alpha-cadmium(II) sulfate in Pmn2_1, orthorhombic, 2 GPa by SCAN+rVV10 -> calculated direct band gap 4.451 eV
LaRhIn2 in Cmcm by HISS -> atomic volume 23.0 Å3/atom; vs experiment: volume 22.85 Å³/atom (diffraction)
HfZrPtSe6 in Cm by r²SCAN+SOC -> directionally averaged hole effective mass (harmonic mean) 0.421 m₀
Ga2PSb in Pmc21, on the lattice of Al2PSb by PBEsol (remark: doubtful: the gap is so narrow that the bands may be crossed or inverted) -> calculated band gap 0.10 eV